compound  space group  case  method  remark  result  measured
Fe4V3O12  P1, No. 1  -  r2SCAN+U  -  average volume per atom 10.5 Å³/atom  -
ordered Hg0.5Cd0.5S  R3m, No. 160  -  HSE  -  calculated band gap 1.12 eV  -
NaLi2DyI6  C2, No. 5  -  r2SCAN+rVV10  4f levels left out  calculated band gap 3.44 eV  -
AgAuF4  C2/m, No. 12  -  HSE  -  calculated min. direct gap 2.43 eV  -
BaIr  Pnma, No. 62  -  r²SCAN  -  calculated density 8.92 g cm⁻³; cohesive energy Ec 4.87 eV/atom; density of states at the Fermi energy 0.30 per eV per atom  -
K2GdCuMo2O10  P-1, No. 2  -  r²SCAN  -  B 43 GPa; modulus of rigidity (G) 21 GPa; modulus of elasticity in tension 54 GPa  -
CaCrP  Pnma, No. 62  -  r²SCAN  -  net magnetic moment μ 0.00 μB per atom  -
KAuO2  C2/m, No. 12  -  r2SCAN+rVV10  -  average volume per atom 16.2 Å³/atom  KAuO2 (Pmmm): volume = 15.75 Å³/atom (diffraction)
orthorhombic perovskite YScO3  -  -  r2SCANh  -  calculated band gap 6.04 eV  YScO3 (phase not stated): band gap = 5.8 eV (film, co-sputtered on Ge)
Ba2TiMoO6  Fm-3m, No. 225  -  r²SCAN  -  compression modulus 183 GPa  -
KLaSiS4  P21/m, No. 11  -  GGA-PBE  -  net magnetic moment μ 0.00 μB per atom  -
defect chalcopyrite HgGa2S4  I-4  wavelength: 2090  at 2090 nm, r2SCAN carried to HSE06's gap by Miller's rule  -  maximum phase-matched effective nonlinear coefficient at 2090 nm 14.57 pm/V; phase-matched figure of merit d_eff²/n³ at 2090 nm 15.413 pm²/V²; orientationally averaged second-order non-linear coefficient d for a 2090 nm pump 16.30 pm/V; maximum SHG coefficient d for parallel pump and harmonic polarizations at 2090 nm 22.27 pm/V  -
Ti2SiO6  Fdd2, No. 43  -  r2SCAN+U  -  calculated density 3.58 g cm⁻³; signed distance to the hull of all other phases (positive above) 139 meV atom⁻¹  -
BaPtAs  P-6m2  -  r²SCAN  -  net magnetic moment μ 0.00 μB per atom  -
RaTe2  I4/mcm  -  r2SCAN+rVV10  -  average volume per atom 41.3 Å³/atom  -
Rb2PtS2  Immm, No. 71  -  HSEsol  -  net magnetic moment μ 0.00 μB per atom  -